First-principles data

Compound & Symmetry & Case & Method & Remark & Result & expt. \\
\hline
Ga2S2Se & I41md & neutral S vacancy defect (VS), 40 atoms per supercell & HSE & - & avg. 1NN radial relaxation around the defect (+ outward, − inward) 0.066 Å; largest displacement magnitude among host-lattice atoms 1.052 Å & - \\
ordered Cd0.75Hg0.25S0.5Se0.5 & R3m & (11-20) surface plane, 4.2 Å thick film & HSE & - & mean NN distance 2.505 Å; slab thickness d between the centres of the outermost atoms 2.687 Å; closest atom–atom distance 2.452 Å & - \\
Ag2Al3Cu2 & P1 & - & r²SCAN & - & average DOS within approximately ±0.4 eV of the Fermi level 0.270 states/eV per atom; enthalpy of mixing ΔH_mix from the R3 end members Ag4Al3 and Cu4Al3 32.83 meV/atom & - \\
PbSbO2Cl & Cmcm & - & DFT-LDA & doubtful: it includes the strain energy of another functional's geometry & E_form -1.55 eV per atom & - \\
K4Sb2Zn & R-3m & (11-20) surface plane, 5.9 Å thick film & HSE & - & mean NN distance 2.977 Å; slab thickness d between the centres of the outermost atoms 3.479 Å; closest atom–atom distance 2.481 Å & - \\
Sc2IrO6 & P42/mnm & (001) surface, 9.3 Å film & HSEsol+SOC & - & work function 4.45 eV & - \\
CGaV2 MAX phase & - & substitutional Ge on the Ga site (Ge_{Ga}), on 1 of 8 sublattice sites & GAM & - & average DOS within approximately ±0.4 eV of the Fermi level 0.567 states/eV per atom & - \\
ilmenite-type zinc metastannate & R-3 & substitutional Te on the Sn site (TeSn), on 1 of 8 sublattice sites & r2SCAN0 & - & calculated largest energy gap near the Fermi level 2.918 eV; calculated energy of the lowest unoccupied state relative to the highest occupied state 2.918 eV & undoped ZnSnO3 (R-3): optical gap = 3.7 eV (at an unstated temperature, by optical absorption) \\